When the Ge6In14S28Te (011) surface (P-1) is calculated with DFT (r2SCAN), the surface energy γ is 0.20 J/m2. When Sn2O3 (tin sesquioxide) (R-3) is calculated with hybrid DFT (HSE06), the calculated smallest valence-to-conduction band separation at the same k-point is 3.50 eV. When a (311)-oriented surface of diamond (carbon) is calculated with DFT (r2SCAN), the surface energy γ is 4.71 J/m2. In the lab, C (diamond, Fd-3m) shows a surface energy of 5 J/m² (freshly cleaved, rounded value). We ran DFT (r2SCAN) on Al15IrO40Ti8 (P1) (gap: HSE06, wavelength: 589, thickness: 500) and found that its calculated Kane energy at the minimum direct band gap is 0.00 eV. We ran DFT (r2SCAN) on the Co2SbSc (111) surface (Fm-3m) and found that its electron work function is 2.90 eV. We ran DFT (r2SCAN) on CaHf2N3 (C2/m) and found that its density is 9.86 g/cm3, its decomposition energy (negative if stable) is 20 meV per atom, its E_coh per atom is 6.70 eV/atom and its electronic DOS g(EF) is 0.18 per eV per atom. When As2Cd2Sr (P63/mmc) is calculated with r²SCAN+rVV10, the K0 is 54 GPa. We ran r²SCAN+rVV10 on Al8As6Se4Zn (C222) and found that its K0 is 63 GPa. When the Al5Mo7N14 (401) surface (C2221) is calculated with DFT (r2SCAN), the surface energy γ is 2.72 J/m2. We ran DFT (r2SCAN) on As2GaInPd10 (P4/mmm) and found that its K0 is 165 GPa. We ran the study of doping limits (r²SCAN, against HSE06's band edges) on AsCoP (P21/c) and found that its lowest Fermi level attainable by p-type doping, referenced to the VBM is -0.54 eV and its n-type pinning energy below the CBM is -0.77 eV. When the Li2MgSbSe4Tl (10-17) surface (R3m) is calculated with r²SCAN+rVV10, the surface energy γ is 0.42 J/m2. When the V_Te defect in Ba3Ge4Te (Pnma) is calculated with r²SCAN+rVV10, against HSE06's band edges, the depth of the donor charge transition level from the CBM is 0.42 eV and the distance of the deepest charge transition level from the closer band edge is 0.42 eV. When Na2O2 (Cmce) is calculated with DFT (r2SCAN), the net spin moment is 0.00 μ_B/atom. When As2Be2Ge2SnTe (P-4m2) is calculated with DFT (r2SCAN), the net spin moment is 0.00 μ_B/atom. When Al4Ir2Mn (R-3m) is calculated with DFT (r2SCAN), the net spin moment is 0.48 μ_B/atom. When the As4Cl2F4Ir4Sr5 (001) surface (I4/mmm) is calculated with r²SCAN+rVV10, the electron work function is 3.67 eV. We ran hybrid DFT (HSE06) on double perovskite CoMnO6Y2 (remark: without LO-TO splitting) and found that its highest phonon wavenumber at q = 0 (without LO–TO splitting) is 664 cm^-1. In the lab, CoMnO6Y2 (P21/c) shows a highest zone-centre phonon of 634 cm⁻¹ (polycrystal, 10 K, Raman). When K2NbTaTe4 (P-6m2) is calculated with r²SCAN+rVV10, the K0 is 51 GPa. We ran DFT (r2SCAN) on the Ba8Hf3O24Sb4 (201) surface (Cmmm) and found that its surface energy γ is 1.21 J/m2. When Ruddlesden-Popper Ba2O4Ru is calculated with DFT (r2SCAN) (remark: the magnetic order is undecided), the net spin moment is 0.29 μ_B/atom. We ran r²SCAN+rVV10 on Al2N4Sr3 (Pnna) and found that its atomic volume is 15.5 Å³ per atom. When OTi2Zn (Cmcm) is calculated with DFT (r2SCAN) (remark: the magnetic order is undecided), the maximum magnetic moment on an individual atom is 0.38 μ_B, the saturation magnetic polarisation Js is 0.00 T, the magnitude of the spin polarisation of the Fermi-level density of states is 0.00 % and the energetic preference for ferromagnetism over the lowest-lying alternative ordering is -3 meV per magnetic atom. When the NaNbSbSi (001) surface (P4/nmm) is calculated with r²SCAN+rVV10, the surface energy γ is 0.21 J/m2. When AlZn15 (P-6m2) is calculated with r²SCAN+rVV10, the calculated E_gap is 0.00 eV. When BeN4Si2Zn (Pc) is calculated with DFT (r2SCAN), the atomic volume is 9.3 Å³ per atom. When the CrRb3Se4 (021) surface (Pnma) is calculated with r²SCAN+rVV10, the surface energy γ is 0.34 J/m2. When LiSc2Te4 (R-3m) is calculated with r²SCAN+rVV10, the enthalpy of formation is -1.23 eV/atom. We ran DFT (r2SCAN) on CsGe2La5Te4 (P-3m1) and found that its atomic volume is 36.4 Å³ per atom. We ran DFT (r2SCAN) on F30GeHfMg4Sn4 (P1) and found that its K0 is 25 GPa. When MgTe4Y2 (Fd-3m) is calculated with r²SCAN+rVV10, the enthalpy of formation is -1.49 eV/atom. We ran DFT (r2SCAN) on FeV3 (Fm-3m) and found that its density is 6.89 g/cm3, its decomposition energy (negative if stable) is 23 meV per atom, its E_coh per atom is 4.73 eV/atom and its electronic DOS g(EF) is 0.66 per eV per atom.